Calculated properties

r²SCAN predicts that manganese aluminum silicide (Mn$_5$Al$_2$Si$_3$) (space group No. 129) has a volume of 13.4 Å³ per atom. r2SCAN+U gives SrCoO$_2$F (space group No. 11) a volume of 12.7 Å³ per atom. r²SCAN gives Y2ZnRuO6 (space group P21/c) a volume of 13.0 Å³ per atom. r²SCAN predicts that molybdenum iron silicide (Mo$_4$Fe$_3$Si$_5$) (space group No. 38) has a volume of 12.3 Å³ per atom. r2SCAN+rVV10 gives Zr$_2$Te$_3$F$_2$ (space group No. 2) a volume of 24.9 Å³ per atom. r2SCAN+rVV10 predicts that rhodium(III) oxide hydroxide (space group No. 160) has a volume of 9.2 Å³ per atom. r²SCAN predicts that rock salt magnesium telluride (without spin polarization) has a volume of 26.3 Å³ per atom. Experiment gives MgTe (P63mc) a volume of 32.42 Å³/atom (diffraction). r²SCAN gives K$_5$HfO$_3$N (space group No. 61) a volume of 21.2 Å³ per atom.